Simulation summary

crystal & symmetry & system & theory & remark & result & experiment \\
\hline
Zr$_{2}$CuZn$_{6}$ & P6/mmm & at the lattice parameters of Zr$_{2}$AgZn$_{6}$ & r²SCAN & - & mean distance to the nearest neighbour 2.614 Å; mean distance from the Cu site to its 14 nearest neighbours 2.898 Å & - \\
NbW3CN3 & Amm2 & - & optPBE-vdW & - & volume 10.7 Å³/atom & - \\
yuanjiangite (AuSn) & - & uniaxially strained by -1% along [0001] & HSE12 & without LO-TO splitting & top optical phonon 165 cm-1 & - \\
ordered In$_{0.5}$GaAl$_{0.5}$NAs & Cm & - & LDA & - & density of states within about 0.2 eV of the Fermi level 0.097 states/eV per atom & - \\
CaAlGeH & P3m1 & - & SevenNet-l3i5 (machine-learned potential) & - & energy of formation -0.46 eV/atom & - \\
niggliite (PtSn) & - & -0.75% (0001) biaxial strain & HISS & - & volume 19.7 Å³/atom & unstrained PtSn (P63/mmc): volume = 19.81 Å³/atom (diffraction) \\
ordered CsPbICl$_{1.5}$Br$_{0.5}$ & Amm2 & - & PBEsol & - & mean electronic relative permittivity 4.809; long-wavelength refractive index (mean over directions) 2.193 & - \\
TlSnSe$_{3}$ & P$\bar{3}$1m & - & HSE06+D3(BJ) & - & density of states within about 0.2 eV of the Fermi level 0.051 states/eV per atom & - \\
CaLaPdZn & F-43m & - & HSE06 & without LO-TO splitting & top optical phonon 176 cm-1 & - \\
ScNaO$_{2}$ & R$\bar{3}$m & - & SevenNet-l3i5 (machine-learned potential) & - & energy of formation -2.61 eV/atom & - \\
TiNi$_{2}$Al$_{3}$ & P$\bar{3}$m1 & - & PBEsol & - & energy of formation -0.52 eV/atom & - \\
KBiO$_{2}$ & C2/c & +1% (010) biaxial strain & PET-MAD-S 1.6+D3(BJ) (machine-learned potential) & - & volume 18.7 Å³/atom & unstrained KBiO2 (C2/c): volume = 18.92 Å³/atom (diffraction) \\
SrAuSb & P$\bar{6}$m2 & - & MS-PBEl & - & volume 29.0 Å³/atom & SrAuSb (P63/mmc): volume = 27.40 Å³/atom (diffraction) \\
Hf$_{2}$Al & I4/mcm & - & HSE06 & - & lowest optical phonon at the zone centre (negative if imaginary) 83.80 cm⁻¹ & - \\
SiCl$_{3}$ & R$\bar{3}$ & at 2 gigapascals & optPBE-vdW & - & computed band gap 4.95 eV & - \\
K4Pd2SO5 & Cm & - & r²SCAN & - & volume 15.3 Å³/atom & - \\
Ba$_{2}$Pt$_{2}$RhAuB$_{4}$ & C222 & - & r²SCAN & - & energy of formation -0.30 eV/atom & - \\
TaIr & P4/mmm & uniaxially strained by +0.5% along [100] & r²SCAN & - & lattice constant c 3.837 Å; density 19.52 g/cm³; mean distance to the nearest neighbour 2.796 Å; shortest distance from Ta to its first shell of neighbours 2.796 Å; longest distance from Ta to its first shell of neighbours 2.886 Å; mean transverse strain -0.133 % & - \\
B2Co2MnNi & Fmm2, #42 & - & HSE06 & - & volume 9.2 Å³/atom & - \\
ordered Mg$_{0.2}$Cd$_{0.4}$Zn$_{0.4}$O & Imm2 & - & PBEsol & - & transverse speed of sound in a polycrystal 2.224 km/s; elastic Debye temperature 315.4 K & - \\
L10 AuCu & - & uniaxially strained by +2% along [100] & EAM (force field) & - & lowest optical phonon at the zone centre (negative if imaginary) 148.4 cm⁻¹ & - \\
RbAlBiH & P3m1 & - & r²SCAN & - & highest zone-centre vibration of the computed cell 1617 cm⁻¹ & - \\
Cr3N2 & R-3m & -2.4% uniaxial strain along [1-100] & r²SCAN & - & density of states within about 0.2 eV of the Fermi level 0.680 states/eV per atom; energy relative to the unstrained cell 8.052 meV/atom; uniaxial stress, positive in tension -12.72 GPa & - \\
Fe2GaV & Fm-3m & -2.25% biaxial strain in the (001) plane, other dimensions held & r²SCAN & - & mean distance to the nearest neighbour 2.415 Å; shortest distance from Ga to its first shell of neighbours 2.415 Å; longest distance from Ga to its first shell of neighbours 2.415 Å & - \\